Computed values

Q: What does r2SCAN meta-GGA give for Ti4Nb2Bi (C2, no. 5)?
A: The Ti 3d electron count per atom (filled states) is 2.9, the normalized first moment of the occupied Ti 3d projected density of states about EF is -1.23 eV, the Nb 4d electron count per atom (filled states) is 4.4, the normalized first moment of the occupied Nb 4d projected density of states about EF is -1.70 eV, the Bi 6s electron count per atom (filled states) is 1.6 and the normalized first moment of the occupied Bi 6s projected density of states about EF is -12.02 eV.

Q: What does r2SCAN+U+rVV10 give for Co2RhCl8 (C2/m, no. 12)?
A: The N_3d(EF) of Co in states/(eV·Co atom) is 0.14, the N_4d(EF) of Rh in states/(eV·Rh atom) is 0.51 and the N_3p(EF) of Cl in states/(eV·Cl atom) is 0.16.

Task: estimate the r2SCAN meta-GGA result for Cu3B2P2O9(HPO4)(OH)2 (Cc, no. 9).
Answer: elastic tensor component C44 39.6 GPa, elastic tensor component C55 40.5 GPa, elastic tensor component C66 69.3 GPa, elastic tensor component C15 1.9 GPa, elastic tensor component C25 -3.9 GPa and elastic tensor component C35 23.5 GPa

Q: What does HSE06 hybrid DFT give for CdInF5 (C2/c, no. 15)?
A: The computed band gap Eg is 5.40 eV.

Q: What does r2SCAN meta-GGA give for BaPt5Ge2 (Immm, no. 71)?
A: The minimum Pt–Ge interatomic distance is 2.45 Å and the minimum Ba–Ge interatomic distance is 3.27 Å.

Q: What does r2SCAN meta-GGA give for κ-Hf9Mo4P?
A: The mean Hf Bader volume is 18.3 Å^3, the mean Mo Bader volume is 22.0 Å^3 and the mean P Bader volume is 23.4 Å^3.

Q: What does r2SCAN+rVV10 give for Ce7FeBr12 (R-3, no. 148)?
A: The net magnetization is 0.00 μB/atom.

Task: estimate the r2SCAN meta-GGA result for Sr2Cu2In (Immm).
Answer: real permittivity ε′ at 633 nm -9.9 and ε2 at 633 nm 8.9

Q: What does r2SCAN meta-GGA give for V6CrPt (Amm2, no. 38)?
A: The resistivity–mean free path product along the worst axis is 11.1 ×10⁻¹⁶ Ω m² and the degree of spin polarization of the current is -19 %.

Q: What does r2SCAN meta-GGA give for IrZn2 (P4/mmm) (remark: metallic, and in good metals electrons carry most of the heat)?
A: The B/G is 2.36, the P-wave velocity VP is 4.56 km s⁻¹, the shear wave velocity is 2.38 km s⁻¹, the vm is 2.66 km s⁻¹, the Debye temperature is 310 K and the minimum lattice contribution to the thermal conductivity is 0.79 W/mK.

Task: estimate the r2SCAN meta-GGA result for ordered YNiGe0.5Si0.5 (P-6m2, no. 187).
Answer: elastic tensor component C11 189 GPa, elastic tensor component C12 94.2 GPa, elastic tensor component C13 89.5 GPa, elastic tensor component C33 98.9 GPa and elastic tensor component C44 52.7 GPa

Q: What does r2SCAN+U give for Co3Mn5O16 (Cm)?
A: The net magnetization is 0.08 μB/atom.

Task: estimate the r2SCAN meta-GGA result for TmCuSi (P6_3/mmc, no. 194).
Answer: cell volume per atom 17.7 Å3/atom
As measured, it has a volume of 17.69 Å³/atom (diffraction).

Q: What does r2SCAN+rVV10 give for Ge3AsP2 (C2/m, no. 12)?
A: The elastic tensor component C46 is 18.6 GPa.

Q: What does r2SCAN meta-GGA give for Y4AsS3 (Pm-3m, no. 221)?
A: The mean Y Bader volume is 15.4 Å^3, the mean As Bader volume is 31.7 Å^3 and the mean S Bader volume is 27.7 Å^3.

Task: estimate the r2SCAN meta-GGA result for Y4InSi3 (Pmm2).
Answer: cell volume per atom 23.4 Å3/atom